Gd3CmZr4O14 (R-3m) by HSE06 → calculated least direct gap 4.45 eV, calculated band gap with spin-orbit coupling 3.77 eV
BaNb2O6 (C2221) by GW (G₀W₀@r²SCAN) → calculated least direct gap 4.76 eV, quasiparticle weight at valence top 0.74, quasiparticle weight at conduction bottom 0.79, calculated band gap with spin-orbit coupling 4.75 eV, calculated least direct gap with spin-orbit coupling 4.76 eV; vs expt.: band gap = 3.84 eV (powder, diffuse reflectance), band gap = 3.77 eV (powder, diffuse reflectance)
Rb6Au3ICl2 (C2/m) by r²SCAN+rVV10 → calculated least direct gap 3.24 eV, calculated band gap with spin-orbit coupling 3.06 eV
KSbTe2S6 (R3) by HSE06 → calculated least direct gap 1.69 eV, calculated band gap with spin-orbit coupling 1.46 eV, calculated least direct gap with spin-orbit coupling 1.52 eV